First-principles data

formula	space group	case	functional	net magnetic moment [μB/atom]	measured
Ba2CuNiO4	C2/m	(001)-plane biaxial strain: -2%	SCAN0	0.12	-
Heusler MnFe2Si	-	uniaxially strained by +1.5% along [001]	PBEsol	0.75	unstrained MnFe2Si (L2_1, Fm-3m): saturation moment per atom 0.583 μB
Fe10SiGe	C2/m	-	r2SCAN	2.12	-
MnCo3	R-3m	-	HSE06	2.50	Co0.75Mn0.25 (alloy, Fm-3m): saturation moment per atom 0.5 μB (magnetisation)